Calculated properties

Formula  Space group  System  Theory  Remark  Result  measured
Ag2NiSn  P4/nmm  (100) surface, 6.3 Å film  LDA  -  density of states within about 0.2 eV of the Fermi level 0.639 states/eV per atom  -
LiSn$_{2}$As$_{2}$  #12  -  PBE  -  volume 24 Å³/atom  -
Zn$_{2}$CdGa$_{2}$GeO$_{8}$  #8  -  PBE  -  density 5.906 g/cm³; mean distance to the nearest neighbour 1.970 Å; lattice constant a 17.72 Å; lattice constant b 3.199 Å; lattice constant c 5.804 Å; β of the conventional cell 94.52 °  -
KHg2  Imma  (110) surface, 8.6 Å film  PBEsol  doubtful  density of states within about 0.2 eV of the Fermi level 0.384 states/eV per atom  -
Ru$_{3}$IrO$_{8}$  #47  -  TPSS  -  density of states within about 0.4 eV of the Fermi level 0.553 states/eV per atom  -
Hf$_{2}$ZrSe$_{5}$Te  #8  two-dimensional (2D) nanosheet, 1-layer  LDA  doubtful  work function 5.3 eV  -
YScAlN$_{3}$  #156  -  LDA  doubtful: the gap is so narrow that the bands may be inverted  mean electron effective mass 0.27 m_e  -
Mg$_{3}$ZnCd$_{4}$S$_{8}$  #6  -  PET-OMAD-S+D3(BJ) (machine-learned potential)  -  volume 23 Å³/atom  -
TaN  #194  (10$\bar{1}$0) surface, t$_{film}$ = 10.2 Å  r²SCAN+SOC  -  work function 4.1 eV  TaN (phase not stated): work function 4.3 eV (film, approximate, gate metal)
Sn$_{3}$S$_{2}$Se$_{4}$  #8  two-dimensional (2D) nanosheet, 1-layer  PBE+D3(BJ)  doubtful  ionization energy 5.9 eV  -
rosiaite (PbSb$_{2}$O$_{6}$)  -  neutral lead self-interstitial ($\mathrm{Pb_{i}}$), 27-atom supercell  PBEsol  -  theoretical widest gap near the Fermi level 1.616 eV; theoretical gap between filled and empty levels 1.616 eV  undoped PbSb2O6 (P-31m): band gap 3.54 eV (powder, UV-vis diffuse reflectance)
GeSi$_{3}$O$_{8}$  #65  antimony-on-silicon substitution ($\mathrm{Sb_{Si}}$) (site 1 of 2), 1 in every 6 substituted  LDA  doubtful  net spin moment of the cell 0.239 μB; largest spin moment on one atom 0.074 μB  -
Ba$_{2}$HfZrO$_{6}$  #123  -  MACE-MPA-0 (machine-learned potential)  -  formation energy -3.5 eV/atom  -
ZrTiSi$_{2}$  -  thin (100)-oriented layer, approximately 8 Å thick, indexed in the unit cell of the ordered structure  MS2  -  density of states within about 0.2 eV of the Fermi level 0.509 states/eV per atom  -
Hf$_{2}$TiGeO$_{8}$  #8  neutral vacant hafnium site ($\mathrm{Va_{Hf}}$) (site 1 of 2), 36-atom supercell  PBE  -  largest spin moment on one atom 0.465 μB  -
In$_{2}$AlAs$_{2}$Sb  #44  (010) surface, t$_{film}$ = 8.6 Å  r²SCAN  -  electron affinity 3.9 eV  -
Ni2TlS2  I4/mmm  (100) surface, 5.6 Å film  r²SCAN  -  work function 4.7 eV  -
cristobalite-type BAsO$_{4}$  #82  neutral vacant arsenic site ($\mathrm{Va_{As}}$), 30-atom supercell  PBE  -  net spin moment of the cell 1 μB; largest spin moment on one atom 0.233 μB  -
In2Al3P3As2  R3m  -  PBEsol  -  mean electron effective mass 0.35 m_e  -
Al$_{3}$Ga$_{3}$P$_{2}$As$_{3}$Sb  #8  -  r²SCAN  -  hole mass (harmonic mean over directions) 0.257 m_e; energy of mixing from Ga6P2As3Sb and Al6P2As3Sb in the Cm structure -2.229 meV/atom  -
AlBN$_{2}$  #156  (11$\bar{2}$0) surface, t$_{film}$ = 4.3 Å  PBEsol+D3(BJ)  -  electron affinity 3.1 eV  -
Cu$_{3}$NbSeS$_{3}$  #160  -  PBE  -  static dielectric constant 7  -
RuIr  #123  (110) surface, t$_{film}$ = 7.6 Å  r²SCAN  -  work function 5.3 eV  -
β-Si$_{3}$N$_{4}$  #176  (0001) surface, t$_{film}$ = 7.3 Å  LDA  -  electron affinity 4.2 eV  Si3N4 (amorphous): electron affinity 2 eV
diamond (C)  -  (111) surface, hydrogen-terminated film, 6.2 Å thick  PBEsol  -  ionization energy 3.7 eV  -
CaN$_{2}$  #139  -  r²SCAN  doubtful  formation energy -0.7 eV/atom  -
WSSe  -  neutral vacant sulfur site ($\mathrm{Va_{S}}$) in a sheet, 36-atom supercell  PBE  -  height between the outermost atoms 3.373 Å; mean outward shift of the defect site's first shell of neighbours -0.025 Å; largest shift of a host atom 0.096 Å  -
β1-Cu$_{3}$Al  #225  -  PBE  -  volume 13 Å³/atom  -
PtPdGeSi  #26  (010) surface, t$_{film}$ = 6.1 Å  PW91  -  work function 4.2 eV  -
tolbachite (CuCl$_{2}$)  -  two-dimensional (2D) nanosheet, 2L  r²SCAN+D3(BJ)  -  cleavage energy 0.2 J/m2  -
Sc$_{2}$CS  #160  neutral vacant carbon site ($\mathrm{Va_{C}}$), 28-atom supercell  PBEsol  -  mean outward shift of the defect site's first shell of neighbours 0.140 Å; largest shift of a host atom 0.195 Å  -
Y3ScO6  R3  Bi substituting for Y (site 2 of 3), 1 in 9  r²SCAN0  -  theoretical widest gap near the Fermi level 5.484 eV; theoretical gap between filled and empty levels 5.484 eV  -